Computed values

Pt3ZnO6 (space group Cmmm, no. 65), neutral point defect H_i, 30-site supercell, all Δμ = 0 relative to the elemental phases
functional: SevenNet-l3i5 (machine-learned potential)
E_f: 0.8 eV

WS3 (space group P4/ncc, no. 130), two-dimensional (2D) nanosheet, 1 layer thick
functional: PBE+rVV10L
E_vac − E_VBM: 5.8 eV

BiSbTe3 (space group R3m), sheet, 2 layers
functional: PBEsol+D3(BJ)
remark: doubtful: it includes the strain energy of another functional's geometry
cleaving energy: 0.7 J/m²

L11 NiCu (space group R-3m), (10-10) surface, 6.4 Å film
functional: PBEsol
γ_surf: 2.4 J/m²

CdZn2Se3 (space group Imm2)
functional: MACE-MPA-0 (machine-learned potential)
volume per atom: 26 Å3/atom

NbPtSSe3 (space group P3m1, no. 156), neutral point defect V_Nb, 24-site supercell, all Δμ = 0 relative to the elemental phases
functional: rev-vdW-DF2
remark: doubtful: it includes the strain energy of another functional's geometry
E_f: 3.4 eV

MgSiN2 (space group P3m1, no. 156), (11-20)-oriented surface, 7.8 Å thick film
functional: PBE
E_vac − E_VBM: 4.8 eV

Ta2AgCu3 (space group P3m1, no. 156), point defect W_Ta (next to 3 Ag, 3 Cu and 6 Ta), x_W = 25%
functional: LDA
electronic DOS in a window of about ±0.4 eV centered on the Fermi energy: 0.572 states/eV per atom

ScSbSeTe2 (space group R3m), neutral Te vacancy (next to 3 Sc), under -1% of biaxial strain in the (0001) plane (on the ordered crystal's own axes), 35-atom cell, from the pure elements
functional: PBEsol
E_f: 2.6 eV

TaPO5 (space group P4/nmm)
functional: LAK
volume per atom: 12 Å3/atom
expt.: TaPO5 (P21/c): volume 14.08 Å³/atom (diffraction)

SiC (space group Imm2, no. 44), point defect N_C, 6.25% N doping, +2.25% biaxial strain in the (110) plane
functional: PBE
lattice parameter a: 3.064 Å
length of lattice vector b: 3.166 Å
cell parameter along the c axis: 4.478 Å
⟨d⟩ from the doped site to its 4 NNs: 1.959 Å
relative change in volume per atom: -0.466 %

Hf2ZrTiO8 (space group Pmm2, no. 25)
functional: PBE
computed width of the largest electronic gap close to EF: 3.362 eV
computed energy gap between occupied and unoccupied states: 3.362 eV